Calculated properties

Crystal	Space group	experimental value	Method	Volume per atom [Å^3/atom]
ScIn₂₂MoSe₃₀S₆	Cm, No. 8	-	r²SCAN+rVV10	24.9
CuGaSe₂	P2/m, No. 10	CuGaSe2 (I-42d): volume 21.76 Å³/atom (293 K, diffraction)	rev-vdW-DF2	21.8